Simulation summary

Zr3Fe2Ir (P4/mmm), (110) surface, 4.5 Å film / r2SCAN meta-GGA / E_surf: 1.7 J/m2
uranyl metaborate (#15), sheet, 1 monolayer / rVV10 / cleavage energy E_cl: 0.4 J/m2
CuSbSnS₄ (#74), neutral interstitial S, 28 atoms per supercell, pure elements as reference / HSE06 hybrid DFT (remark: doubtful: it includes the strain energy of another functional's geometry) / E_f: 1.0 eV
potassium hexafluoroplatinate(V) (#166) / DFT (PBEsol) (remark: without LO-TO splitting) / highest Γ-point phonon frequency: 620 cm^-1
ZnIn6GeN8 (Pm), neutral In vacancy (site 6 of 6), 32-atom cell, from the pure elements / r2SCAN+D3(BJ)-ATM / E_f: 6.2 eV
Mg₂HfZrRh₄ (#123), Y-for-Hf substitution, 1 of 4 replaced / HSE06 hybrid DFT / density of electronic states g(E) within roughly 0.4 eV on either side of the Fermi level: 0.182 states/eV per atom
Ba2SrTeO6 (R-3), Rb substituting for Sr, 1 in 4 / r2SCAN meta-GGA / calculated largest E_g near the Fermi energy: 4.112 eV / calculated HOMO-LUMO gap: 0.000 eV
TiAl3-type VPt₃, Ir-for-vanadium substitution, 1 of 8 replaced / vdW-DF-C09 (remark: doubtful: it includes the strain energy of another functional's geometry) / substitutional energy: 1.8 eV
Pb3O4 (Pbam) / DFT (PBEsol) / calculated largest E_g near the Fermi energy: 0.928 eV / calculated HOMO-LUMO gap: 0.928 eV; vs experimental value: Pb3O4 (red lead, P42/mbc): band gap = 2.14 eV
Ba₂Zn₄In₃Sn (#21), Ga-for-Zn substitution (site 2 of 3), 1 of 12 replaced / DFT (PBEsol) / substitutional energy: -0.3 eV
MnNi₂Al₄ (#166), neutral Mn vacancy defect, 28-site supercell / PBEsol+DMFT / largest screened d-shell local moment in the paramagnetic phase: 2.196 μ_B / maximum equal-time d-shell moment: 2.713 μ_B
Sn₃S₄Se₂ (#146) / HISS / calculated bandgap energy: 2.3 eV
Pd₅Si (#63), neutral Pd vacancy defect (next to 10 Pd and 3 Si), Pd-rich case, periodic cell with 36 atoms / MACE-MPA-0 (machine-learned potential) / E_f: 1.4 eV
Ti2PtNiAl2 (P-6m2), (11-20) surface, 4.3 Å film / MACE-MPA-0 (machine-learned potential) / E_surf: 1.8 J/m2
BaCuGa2 (Cmcm) / HSE12s / calculated bandgap energy: 0.0 eV
calcium silicon nitride(110) surface (#122), slab thickness = 5.5 Å / HSE06 hybrid DFT / calculated bandgap energy: 3.4 eV; vs experimental value: bulk CaSiN2 (orthorhombic, Pbca): optical gap = 4.16 eV (powder, diffuse reflection spectrum)
BaPtGa₃ (#107), neutral Pt vacancy defect, 25-site supercell / DFT (PBEsol) / density of electronic states g(E) within roughly 0.4 eV on either side of the Fermi level: 0.485 states/eV per atom
BaSrPtGe(112̄0) surface (#160), slab thickness = 8.8 Å / r2SCAN+SOC / E_vac − E_F: 2.6 eV
Hf₄CN (#65) / OFR2 (remark: doubtful: it includes the strain energy of another functional's geometry) / formation enthalpy: -1.1 eV per atom
SrPd₄Ag (#216), Cd-for-Ag substitution, 25% Cd substitution / r2SCAN meta-GGA / density of electronic states g(E) within roughly 0.4 eV on either side of the Fermi level: 0.584 states/eV per atom
MnBiSe₂I (#12) / r2SCAN meta-GGA (remark: not the ground state) / lattice constant a: 13.51 Å / lattice parameter b: 4.121 Å / unit-cell edge length c: 10.17 Å / ∠(a, c) of the conventional cell: 91.68 deg; vs experimental value: a = 13.428, b = 4.112, c = 10.13 Å (single crystal, single-crystal diffraction, on the paper's own axes)
Ga₃PAs₂ (#156), Te-for-P substitution (site 2 of 2), 25% Te substitution / DFT (PBEsol) (remark: doubtful) / cell spin magnetic moment: 0.217 μ_B / maximum atom-resolved spin moment: 0.036 μ_B
Y₄RuCu₂Zn(112̄0) surface (#166), slab thickness = 9.7 Å / DFT (PBEsol) / E_surf: 1.2 J/m2
zirconium(IV) telluride (#186) / r2SCAN+rVV10 / density of electronic states g(E) within roughly 0.2 eV on either side of the Fermi level: 0.260 states/eV per atom